| crystal | space group | case | method | remark | result | experimental value |
|---|---|---|---|---|---|---|
| Ge3 P8 Si3 | Pm | - | PW91 | - | electronic density of states near the Fermi level (within about 0.4 eV) 0.206 states/eV per atom | - |
| NaNbO3 | Pna21 | - | PET-OMat-S+D3(BJ) (machine-learned potential) | - | V/N 12.1 Å³ per atom | NaNbO3 (Pbcm): volume = 11.92 Å³/atom (diffraction) |
| Hf2 S1 Se3 | - | isolated sheet | PBE | - | CBM effective mass 0.34 m₀ | - |
| Ge1 N2 O1 Ti1 | Cc | shear strain of +1.5% between the [001] and [100] directions | r2SCAN | - | harmonic average of the effective mass of holes over crystal directions 2.061 m₀; E(ε) − E(0) 0.281 meV atom⁻¹; shearing stress 0.388 GPa | - |
| Ba2 Hf1 O6 Zr1 | Fm-3m | - | PBEsol | - | CBM effective mass 0.48 m₀ | - |
| zincblende SiSn | - | - | RPBE | doubtful: the gap is so narrow that the bands may be inverted | CBM effective mass 0.02 m₀ | - |
| Mo1 O3 | - | isolated sheet, isotropic in-plane strain of +1.5% | PBEsol | - | electron affinity χ 6.68 eV | - |
| Ir1 Sb1 Sc1 | P-62m | - | PET-MAD-S 1.6 (machine-learned potential) | - | elastic constant C44 33.53 GPa; Voigt-Reuss-Hill Poisson ratio ν_VRH 0.365; isotropic aggregate VP 4.243 km s⁻¹; transverse acoustic velocity vT in polycrystalline form 1.956 km s⁻¹; θD^el 246.0 K | - |
| PtCo3SiGe3 | Pm | - | r2SCAN | doubtful | electronic density of states near the Fermi level (within about 0.2 eV) 0.397 states/eV per atom | - |
| Ba3 O9 Sn1 Ti2 | P4/mmm | - | SevenNet-l3i5 (machine-learned potential) | without LO-TO splitting | ω_max(Γ) 665 cm-1 | - |
| Ga1 In1 N2 | Cm | uniaxial strain ∥ [100]: +3% | RPBE | doubtful: the gap is so narrow that the bands may be inverted | harmonic average of the effective mass of holes over crystal directions 0.126 m₀ | - |
| Cd4 S1 Se1 Te2 | Pm | (001) plane strained biaxially by -1.5% | PET-OMat-S (machine-learned potential) | - | lowest zone-centre optic mode frequency (negative when imaginary) 23.87 cm-1 | - |
| Cr7MoN8 | Cm | -0.75% biaxial strain in the (001) plane | MACE-MPA-0 (machine-learned potential) | - | V/N 8.4 Å³ per atom | - |
| Fe1 Mn1 Pd6 | P4/mmm | keeping the MnFeNi6 lattice | PBE | - | average nearest-neighbor distance ⟨dNN⟩ 2.510 Å; average distance from the Pd site to its 12 nearest neighbors 2.516 Å | - |
| fluorite-type CoSi2 | - | under 15 GPa | r2SCAN | - | computed energy band gap 0.00 eV | - |
| Ga1 In1 Se1 Te1 | P-6m2 | uniaxial strain ∥ [11-20]: +3.6% | HSEsol | doubtful: the step to a band edge, which was taken from another method's bands, may not hold here | computed energy band gap 0.00 eV | - |
| As1 Ca2 Li2 Sb1 | P4mm | - | PBE | - | CBM effective mass 0.58 m₀ | - |
| CdS | P63mc | +1.5% biaxial strain in the (10-10) plane | PBEsol | - | CBM effective mass 0.11 m₀ | unstrained CdS (wurtzite, P63mc): electron mass = 0.21 m_e (300 K) |
| Cu2 La2 O6 Sr1 | I4/mmm | uniaxial strain ∥ [100]: -1% | SevenNet-l3i5 (machine-learned potential) | - | V/N 13.6 Å³ per atom | - |
| C1 Cr1 Ta1 V1 | P-3m1 | under 12 GPa | LDA | - | volume strain εV -4.211 % | - |
| thortveitite-type In2Ge2O7 | - | - | HSE06@PBE | - | computed direct gap Eg,dir 3.440 eV | band gap = 4.43 eV |
| hcp Cd | P63/mmc | (0001) plane strained biaxially by -2% | AM05 | - | V/N 20.2 Å³ per atom | unstrained Cd (P63/mmc): volume = 21.59 Å³/atom (diffraction) |
| MnBi | P63/mmc | +2.4% biaxial strain in the (0001) plane, other dimensions held | LDA | - | net magnetization 1.67 Bohr magnetons per atom | unstrained MnBi (NiAs type, P63/mmc): saturation moment per atom = 1.9 μB |
| B1 Sb1 | - | isolated sheet | PBE+D3(BJ) | - | electron affinity χ 4.19 eV | - |
| Ga2Al3BN6 | P3m1 | - | HSE06 | - | computed direct gap Eg,dir 4.164 eV | - |
| HfGeO4 | I-4m2 | - | PBE | - | CBM effective mass 0.51 m₀ | - |
| As1 In2 Sb1 | P-4m2 | - | PBE | - | E_f -0.17 eV/atom | - |
| Nd2 O4 Pd1 | I4/mmm | - | HSE06 | - | max. atomic spin moment ms 2.817 Bohr magnetons | - |
| C1 N2 Ti2 V1 | P-3m1 | - | PBE | doubtful | electronic density of states near the Fermi level (within about 0.2 eV) 0.463 states/eV per atom; unscreened plasma energy averaged over polarisation directions 4.709 eV; Drude plasma frequency for light polarized in the basal plane 4.705 eV; intraband plasma frequency ωp (E ∥ c) 4.716 eV; product of resistivity and electron mean free path, averaged over directions 10.05 10⁻¹⁶ Ω m²; ρλ perpendicular to the c-axis 9.528 10⁻¹⁶ Ω m² | - |
| HfZrO4 | P-4m2 | - | r2SCAN | doubtful: it includes the strain energy of another functional's geometry | E_f -3.83 eV/atom | - |
| monoclinic Cr3Te4 | - | (010) plane strained biaxially by -3% | PBE | - | electronic density of states near the Fermi level (within about 0.2 eV) 0.390 states/eV per atom; degree of spin polarisation around EF 69.13 %; max. atomic spin moment ms 3.287 Bohr magnetons; E(ε) − E(0) 12.61 meV atom⁻¹; direction-averaged in-plane stress σip (positive for tension) -2.811 GPa | unstrained Cr3Te4 (monoclinic, C2/m): ordered moment = 2.68 μB (single crystal, for Cr, 3 K, field-dependent magnetization M(H)) |
| ZrS2 | Pca21 | +0.75% uniaxial strain along [100] | PBEsol | - | CBM effective mass 0.76 m₀ | - |